Simulation summary

compound & symmetry & case & theory & result & measured \\
\hline
Hf$_2$Ta$_2$NbC$_5$ (hafnium tantalum niobium carbide) & R$\bar{3}$m & -2% biaxial strain in the (0001) plane & DFT-PBEsol & lattice parameter along the a axis 3.123 Å; length of lattice vector c 39.54 Å; theoretical density 13.01 g/cm³; mean nearest-neighbour distance 2.222 Å; shortest center-to-vertex distance in the Hf coordination polyhedron 2.253 Å; longest center-to-vertex distance in the Hf coordination polyhedron 2.277 Å & - \\
ordered In$_{0.5}$Ga$_{0.5}$Se$_{0.5}$Te$_{0.5}$ & R3m & +0.5% biaxial strain in the (0001) plane & PBE+D3(BJ) & lattice parameter along the a axis 4.069 Å; length of lattice vector c 24.73 Å; theoretical density 5.495 g/cm³; mean nearest-neighbour distance 2.644 Å; shortest center-to-vertex distance in the Te coordination polyhedron 2.804 Å; longest center-to-vertex distance in the Te coordination polyhedron 2.804 Å & - \\
ordered Ge$_{0.5}$Si$_{0.5}$O$_2$ & Cmmm & +2.4% biaxial strain in the (001) plane & DFT-PBEsol & lattice parameter along the a axis 6.208 Å; cell length b 6.276 Å; length of lattice vector c 2.750 Å; theoretical density 5.106 g/cm³; mean nearest-neighbour distance 1.825 Å; shortest center-to-vertex distance in the Si coordination polyhedron 1.793 Å & - \\
T′-Pr$_2$CuO$_4$ & I4/mmm & at 5 GPa & DFT-PBE & lattice parameter along the a axis 3.935 Å; length of lattice vector c 11.73 Å; theoretical density 7.483 g/cm³; mean nearest-neighbour distance 2.170 Å; shortest center-to-vertex distance in the Pr coordination polyhedron 2.321 Å; longest center-to-vertex distance in the Pr coordination polyhedron 2.601 Å & Pr2CuO4 (I4/mmm) at ambient pressure: a = 3.96, c = 12.236 Å (298 K, X-ray powder diffraction) \\
Li2AgMnO3 & P42/mnm & - & PBE+U & lattice parameter along the a axis 8.514 Å; length of lattice vector c 4.384 Å & - \\
SrAgAs (strontium silver arsenide) & P6$_3$/mmc & -2.4% uniaxial strain along [1-100] & DFT (LDA) & lattice parameter along the a axis 4.369 Å; length of lattice vector c 8.230 Å; theoretical density 6.497 g/cm³; mean nearest-neighbour distance 2.761 Å; shortest center-to-vertex distance in the As coordination polyhedron 2.529 Å; longest center-to-vertex distance in the As coordination polyhedron 2.551 Å & unstrained SrAgAs (P63/mmc): a = 4.529, c = 8.291 Å (diffraction) \\
cubic spinel CdIn$_2$O$_4$ & - & - & DFT-PBEsol & lattice parameter along the a axis 9.209 Å; theoretical density 6.908 g/cm³; mean nearest-neighbour distance 2.191 Å & a = 9.115 Å (spinel), density = 6.92 g/cm³ (spinel, powder) \\
intermetallic Tb$_2$Gd$_3$Hg$_3$ & P6$_3$/mcm & - & PBE+U & lattice parameter along the a axis 9.012 Å; length of lattice vector c 6.605 Å & - \\
ordered Sc$_{0.5}$Al$_{0.5}$N & C2/m & +1.6% biaxial strain in the (010) plane & DFT-PBEsol & lattice parameter along the a axis 10.19 Å; cell length b 3.003 Å; length of lattice vector c 5.343 Å; theoretical density 4.118 g/cm³; mean nearest-neighbour distance 2.104 Å; shortest center-to-vertex distance in the N coordination polyhedron 2.053 Å & - \\
GaAlO$_3$ (gallium aluminum oxide) & Cm & -0.75% biaxial strain in the (001) plane & DFT-PBEsol & lattice parameter along the a axis 11.97 Å; cell length b 2.959 Å; length of lattice vector c 5.746 Å; theoretical density 4.861 g/cm³; mean nearest-neighbour distance 1.823 Å; shortest center-to-vertex distance in the O coordination polyhedron 1.777 Å & - \\
Co4Pd3Ni & Amm2 & -2% biaxial strain in the (001) plane & DFT-PBEsol & lattice parameter along the a axis 2.556 Å; cell length b 14.06 Å; length of lattice vector c 5.291 Å; theoretical density 10.72 g/cm³; mean nearest-neighbour distance 2.474 Å; shortest center-to-vertex distance in the Pd coordination polyhedron 2.457 Å & - \\
Si$_2$CSn & Pmm2 & at 6 GPa & DFT-PBE & lattice parameter along the a axis 3.181 Å; cell length b 3.901 Å; length of lattice vector c 5.403 Å; theoretical density 4.628 g/cm³; mean nearest-neighbour distance 2.079 Å; shortest center-to-vertex distance in the C coordination polyhedron 1.888 Å & - \\